Calculations on Ga2Al2Se3S [P3m1] (at 1.5 GPa) with HSE06@PBE yield a calculated Eg^dir of 2.427 eV.
Calculations on ZrTiSi2 [Pmmn] with PBEsol yield an average volume per atom of 16.2 Å^3/atom.
Calculations on ScPb2NbO6 [Amm2] with HSE06 yield a calculated Eg^dir of 3.888 eV. Measurements on ScPb2NbO6 (alloy, Pm-3m) find a band gap of 3.2 eV (optical absorption edge).
Calculations on Hf3Zr3N4 [C2/m] (+3% axial strain along [001] at fixed cross-section) with PBE yield an average distance from each atom to its closest neighbor of 2.288 Å, a shortest bond length from Zr to its first coordination sphere of 2.282 Å and a longest center-to-vertex distance in the Zr coordination polyhedron of 2.348 Å.
With PBE+D3(BJ), we obtain for WMoS2Se2 [Pm] (biaxial ε∥ = -1%, (001) plane) an a-axis length of 5.506 Å, a length of lattice vector b of 3.181 Å, a c-axis lattice parameter of 12.53 Å, a ρ_calc of 7.591 g/cm3, an average distance from each atom to its closest neighbor of 2.439 Å and a shortest bond length from S to its first coordination sphere of 2.395 Å.
Calculations on a two-dimensional (2D) nanosheet of CdBr2 (constrained to the CdCl2 lattice) with PBE yield a direction-averaged hole mass mh (harmonic mean) of 0.739 mₑ.
Calculations on Ba3SnHf2O9 [P4/mmm] with r²SCAN yield an elastic tensor component C13 of 89.51 GPa, an elastic tensor component C33 of 325.0 GPa and an elastic tensor component C44 of 100.3 GPa.
Calculations on a two-dimensional (2D) nanosheet of Bi3SbTe6 (uniaxial ε = -1.2% along the shortest lattice translation) with PBE yield a calculated Eg^dir of 1.109 eV.
With PBE, we obtain for Al3BN4 [Cm] an electron effective mass m* of 0.43 mₑ.
Calculations on Ge2N2O [Cmc21] with PBE yield an average volume per atom of 14.4 Å^3/atom. When it is measured, the volume is 13.68 Å³/atom (diffraction).
With PBE+D3(BJ), we obtain for P2Se3 [P21/c] (uniaxial strain ∥ [100]: -1.2%) an average volume per atom of 24.2 Å^3/atom.
With MACE-MPA-0 (machine-learned potential), we obtain for ZnSiN2 [R3m] (remark: without LO-TO splitting) a highest-frequency Γ mode without LO–TO splitting of 967 cm^-1.
Calculations on ZrMoPBr [Pmm2] with PBE yield a ΔHf of -0.59 eV per atom.
Calculations on a two-dimensional (2D) nanosheet of In2Ga2Se3Te (+0.75% in-plane biaxial strain) with r²SCAN (remark: doubtful) yield a CBM depth below vacuum of 4.03 eV.
With PBE+D3(BJ), we obtain for NaInBr4 [P3m1] (uniaxial strain ∥ [11-20]: -1%) a ΔE vs. the undeformed cell of 0.176 meV per atom and an axial stress under uniaxial loading (tensile positive) of -0.198 GPa.
Calculations on Ni2GaSb [Pmn21] with PBEsol yield an average volume per atom of 14.8 Å^3/atom.
With PBEsol, we obtain for L12 Fe3Ni [Pm-3m] a net magnetization of 1.50 μ_B/atom.
With HSE06@PBE, we obtain for anatase-type ZrO2 a calculated energy band gap of 5.89 eV. Experiment gives ZrO2 (phase not stated) a band gap of 5.8 eV (indirect).
With PBEsol, we obtain for rock-salt NiO (remark: not the ground state) a Fermi-surface average of vF of 3.633 10⁵ m/s, a spin polarisation in the vicinity of the Fermi level of -20.50 % and a maximum local spin moment of 0.954 Bohr magnetons. Measurements on it find an ordered moment of 2 μB (rock salt, for Ni).
Calculations on NiFe [Pm-3m] with r²SCAN+rVV10 yield a DOS within ~0.2 eV of EF of 1.249 states/eV per atom, a Fermi-surface average of vF of 3.247 10⁵ m/s, a spin polarisation in the vicinity of the Fermi level of -78.41 % and a maximum local spin moment of 3.048 Bohr magnetons. In the lab, NiFe (alloy, Fm-3m) shows an ordered moment of 2.6 μB (for Fe, neutron diffuse scattering).
With PET-OMat-S (machine-learned potential), we obtain for Mg2Zn2STe3 [Pmm2] (remark: without LO-TO splitting) a highest-frequency Γ mode without LO–TO splitting of 326 cm^-1.
With Stillinger-Weber (force field), we obtain for HgZn7SeTe7 [Pm] (uniaxial strain ∥ [001]: +1%) an average volume per atom of 28.3 Å^3/atom.
Calculations on argutite (GeO2) (biaxial ε∥ = +1%, (100) plane) with r²SCAN yield a c-axis lattice parameter of 2.907 Å, a ρ_calc of 6.139 g/cm3, an average distance from each atom to its closest neighbor of 1.892 Å, a shortest bond length from Ge to its first coordination sphere of 1.892 Å, a longest center-to-vertex distance in the Ge coordination polyhedron of 1.910 Å and an ε⊥ (normal to the (100) plane) of -1.048 %. Experimentally, unstrained GeO2 (argutite (tetragonal), P42/mnm) has a = 4.395, c = 2.852 Å. Experimentally, unstrained GeO2 (tetragonal, P42/mnm) has a density of 6.28 g/cm³ (single crystal).
Calculations on Ni3Sn4 [C2/m] with LDA yield an average volume per atom of 17.1 Å^3/atom. When it is measured, the volume is 17.86 Å³/atom (diffraction).
With PET-MAD-S 1.6 (machine-learned potential), we obtain for Ta2Nb3N5 [Cm] (biaxial ε∥ = +1%, (001) plane) a ΔE vs. the undeformed cell of 4.005 meV per atom and a mean biaxial stress (tension positive) of 5.974 GPa.
With PBE, we obtain for TiTa5Al2C4 [P3m1] a DOS within ~0.4 eV of EF of 0.276 states/eV per atom.
With PET-OMAD-S (machine-learned potential), we obtain for ScInN2 [P-3m1] a Hill shear modulus of 117.7 GPa, an E_Hill of 291.8 GPa, an elastic tensor component C11 of 363.9 GPa, an elastic tensor component C12 of 105.8 GPa, an elastic tensor component C13 of 96.51 GPa and an elastic tensor component C33 of 356.7 GPa.
Calculations on Co10NiIr [P3m1] with PET-OMat-S (machine-learned potential) yield a bulk modulus K of 173 GPa.
Calculations on Ba2HfZrO6 [P4/mmm] with HSE06 yield a calculated Eg^dir of 5.012 eV.
With revTPSS, we obtain for ZrNbCSi [R3m] a DOS within ~0.2 eV of EF of 0.729 states/eV per atom and a Fermi-surface average of vF of 3.171 10⁵ m/s.
With SCAN, we obtain for W2MoSi6 [I4/mmm] a DOS within ~0.2 eV of EF of 0.068 states/eV per atom.
Calculations on a two-dimensional (2D) nanosheet of W2Mo2S5Se3 (in-plane uniaxial ε = +1.2%, ⊥ shortest lattice translation) with HSE06@PBE (remark: doubtful) yield an ionisation energy of 5.49 eV.